DFT results

r2SCAN+U run on triclinic CuNi7Ta16O48 (space group #2) finished: bulk modulus K = 209 GPa
r2SCAN+rVV10 run on monoclinic C6O2F4 (tetrafluorobenzoquinone) (space group #14) finished: lattice energy (E_latt) = 97.1 kJ mol⁻¹
DFT-PBEsol run on orthorhombic HfTi2Ge (space group #63) finished: bulk modulus K = 135 GPa
DFT-r2SCAN run on Mn7Ru3 (space group P21) finished: lowest E_f (antisite pair) = 0.13 eV
r2SCAN+rVV10 run on hexagonal Sc3Ir2In3 (space group #189) finished: V/N = 19.5 Å³/atom
DFT-HSE06 run on CaAl2Si2-type BaCd2As2 (space group P-3m1) finished: theoretical band gap = 0.98 eV; vs measured: band gap = 0.73 eV (powder, photoluminescence)
RPBE run on trigonal Ti4In2ON(10-11) slab (space group #164) finished: adsorption energy of intact H2O (RPBE) = -0.50 eV
DFT-r2SCAN run on tetragonal ZrTa3C4 (space group #139), Be as a dilute alloying solute finished: heat of solution of beryllium on the carbon sublattice = 1.62 eV, ΔH_sol(Be on C site) at saturation = 1.88 eV, volume change per Be atom substituting for C = 4.0 Å^3
DFT-HSE06 run on rhombohedral Ba2TmBiO6 (space group #148) (remark: 4f levels left out) finished: theoretical lowest direct bandgap = 3.66 eV, theoretical band gap in the presence of spin-orbit coupling = 3.64 eV
the study of a defect (r2SCAN, against HSE06's band edges, with one trapped carrier's self-interaction removed) run on monoclinic MgMo2O7 (magnesium dimolybdate) (space group #14), Li_{i} center finished: ΔE_f of the defect at midgap under optimal growth conditions for its formation = 0.29 eV, formation energy of the interstitial with the Fermi level at midgap, referenced to the pure element = -3.14 eV
DFT-r2SCAN run on orthorhombic Rh5Ge3 (space group #55) finished: magnetic moment per atom = 0.00 μB/atom
DFT-r2SCAN run on Al31Bi (space group Pm-3m), (100) surface finished: γ_surf = 0.84 J/m^2